First-principles data

| Compound | Space group | System | Theory | Remark | Result | experiment |
|---|---|---|---|---|---|---|
| Ni4 Re1 Sc1 | F-43m | - | MACE-MPA-0 (machine-learned potential) | - | volume 12.9 Å³ per atom | - |
| bismuth niobate | C2/c | - | GGA-PBEsol | - | volume 13.0 Å³ per atom | BiNbO4 (P-1): volume = 13.55 Å³/atom (diffraction) |
| B1 Hf3 N2 | Immm | -2.25% equibiaxial strain in (001) | CHGNet 0.3.0 (machine-learned potential) | - | energy relative to the unstrained cell 12.41 meV/atom; mean in-plane stress, positive in tension -7.500 GPa | - |
| Hf1 S4 Sr2 | Pbam | - | rev-vdW-DF2 | - | calculated smallest direct gap 1.531 eV | - |
| Ag1 Si3 Sr1 | I4mm | +2.4% equibiaxial strain in (110) | PBEsol+D3(BJ) | - | volume 19.0 Å³ per atom | - |
| BaSr2In | I4/mmm | - | r²SCAN | - | density of states within about 0.2 eV of the Fermi level 0.817 states/eV per atom | - |
| Sc1 Sr1 Te4 Y1 | P2/m | - | HSE | - | lattice constant a 7.451 Å; lattice constant b 4.357 Å; lattice constant c 8.105 Å; density 4.827 g/cm³; mean distance to the nearest neighbour 3.026 Å; β of the conventional cell 106.9 ° | - |
| Cd1 Cu2 S3 Si1 Te1 | Cm | - | GGA-PBEsol | - | transverse speed of sound in a polycrystal 2.348 km/s; elastic Debye temperature 286.4 K | - |
| Rh1 Zn1 Zr1 | P4/nmm | - | GGA-PBEsol | - | volume 16.0 Å³ per atom | - |
| Ge2 Ir1 Sr1 | R-3m | - | GGA-PBEsol | - | lattice constant a 4.172 Å; lattice constant c 16.43 Å; density 8.548 g/cm³; mean distance to the nearest neighbour 2.675 Å | - |
| Ga2 S3 Se1 Zn1 | Cm | - | r²SCAN | - | mean electron mass 0.21 electron masses | - |
| P1 Pd1 Y1 | P6₃/mmc | +3% (0001) biaxial strain, out-of-plane dimension fixed | LDA | - | calculated band gap 0.00 eV | - |
| Lu4 Nb1 Si4 V3 | I-42m | - | AM05 | doubtful | largest spin moment on one atom 0.000 μB | - |
| Mg5 Pd1 | P-62m | - | HSE03 | - | volume 19.7 Å³ per atom | - |
| As1 Te2 | C2/m | - | PBEsol+D3(BJ) | - | volume 25.5 Å³ per atom | - |
| Ag2 Cd1 S1 Sn1 Te3 | Cm | uniaxially strained by -1% along [010] | r²SCAN | - | calculated smallest direct gap 0.218 eV | - |
| Al6 Si5 | R-3c | - | HSE | - | mean electron mass 0.27 electron masses | - |
| RbKH2 | R3m | - | GGA-PBEsol | - | mean electron mass 0.46 electron masses | - |
| Al2 As2 In3 Sb3 | Imm2 | - | HISS+SOC | - | calculated band gap 0.86 eV | - |
| Cs2NaFeCl6 double perovskite | Fm-3m | +1.5% shear strain between [001] and [110] | B1WC | - | net moment 0.50 μB per atom | - |
| Ru2AgCu3 | Amm2 | at 6 GPa | r²SCAN | without LO-TO splitting | top optical phonon 248 cm⁻¹ | - |
| Au1 Cs1 Se3 | C2/c | [001], [010] shear strain component = +3.6% | PET-OMAD-S (machine-learned potential) | - | energy relative to the unstrained cell 0.571 meV/atom; shear stress 0.169 GPa | - |
| Ge2 H3 Na1 O5 | P1 | - | r²SCAN | - | lowest optical phonon at the zone centre (negative if imaginary) 34.03 cm⁻¹; mean electronic relative permittivity 2.692; long-wavelength refractive index (mean over directions) 1.641 | - |
| hexagonal molybdenum phosphide | - | [11-20], [1-100] shear strain component = +2.25% | GGA-PBEsol | - | resistivity at 300 K 10.3 μΩ cm | - |
| As1 S1 Sc1 | P4/nmm | - | PET-OMat-S (machine-learned potential) | - | elastic constant C44 37.29 GPa; Poisson's ratio (Hill average) 0.255; longitudinal speed of sound in a polycrystal 5.893 km/s; transverse speed of sound in a polycrystal 3.379 km/s; elastic Debye temperature 423.7 K | - |
| Co4 Rh1 Zr1 | F-43m | - | r²SCAN | - | density of states within about 0.2 eV of the Fermi level 0.828 states/eV per atom; spin polarisation near the Fermi level -53.24 %; largest spin moment on one atom 1.859 μB | - |
| Ti3Ta2NbFe3Ru3 | Cmm2 | - | r²SCAN | - | density of states within about 0.4 eV of the Fermi level 0.581 states/eV per atom; spin polarisation near the Fermi level 43.11 %; largest spin moment on one atom 1.728 μB | - |
| Al1 Cd1 Ga1 Se3 Te1 | P1 | +3% (100) biaxial strain, out-of-plane dimension fixed | r²SCAN | - | energy relative to the unstrained cell 13.21 meV/atom; mean in-plane stress, positive in tension 2.369 GPa | - |
| scandium vanadate | P2/c | - | r²SCAN | without LO-TO splitting | top optical phonon 864 cm⁻¹ | ScVO4 (I41/a): highest zone-centre phonon = 826.1 cm⁻¹ (powder, Raman) |
| C6 Mg1 N6 O6 Sr2 | R-3 | - | GGA-PBEsol | - | volume 10.5 Å³ per atom | - |
| chalcopyrite GaAlN₂ | - | - | LDA | doubtful: it includes the strain energy of another functional's geometry | energy relative to the P-4m2 structure -1.35 meV/atom | - |
| Mg2 S1 Se4 Zn3 | R3m | +1.6% (10-10) biaxial strain, out-of-plane dimension fixed | HSE | - | calculated band gap 2.45 eV | - |